DFT results

DFT-PBE gives monoclinic ordered Hf$_{0.5}$Ti$_{0.5}$VO$_4$ (space group Pm) an atomic volume of 17 Å³ per atom.
r2SCAN+rVV10 predicts that hexagonal tungsten disulfide (WS$_2$) (space group P6$_3$/mmc) has an atomic volume of 18 Å³ per atom. In the lab, WS2 (P63/mmc) shows a volume of 17.68 Å³/atom (diffraction).
DFT-PBE gives trigonal calcium digermanide (CaGe$_2$) (space group P$\bar{3}$m1) an atomic volume of 24 Å³ per atom.
DFT-PBEsol predicts that trigonal ordered Ga$_{0.25}$Al$_{0.75}$N (space group P3m1) has an atomic volume of 11 Å³ per atom.
DFT-PBEsol gives tetragonal LiMnAs (space group P4/nmm) (remark: not the ground state) an atomic volume of 15 Å³ per atom.
PBE+D3(BJ) gives monoclinic NbW$_2$S$_3$Se$_3$ (space group Cm) an atomic volume of 19 Å³ per atom.
PET-OMat-S (machine-learned potential) gives In4GaBi5 (space group I-4m2) an atomic volume of 39 Å³ per atom.
PET-OMat-S (machine-learned potential) gives cubic Li$_4$Mg$_3$Bi (space group Im$\bar{3}$m) an atomic volume of 20 Å³ per atom.
PET-OMAD-S (machine-learned potential) predicts that SnGe (space group Pmma) has an atomic volume of 29 Å³ per atom.
PET-OMat-S+D3(BJ) (machine-learned potential) predicts that 4H-gallium selenide has an atomic volume of 25 Å³ per atom. In the lab, it shows a volume of 24.41 Å³/atom (diffraction).
MACE-MPA-0 (machine-learned potential) predicts that monoclinic In$_2$AlPAs$_2$ (space group Cm) has an atomic volume of 26 Å³ per atom.
SevenNet-l3i5 (machine-learned potential) gives monoclinic ordered FeTe$_{1.5}$S$_{0.5}$ (space group Pm) an atomic volume of 20 Å³ per atom.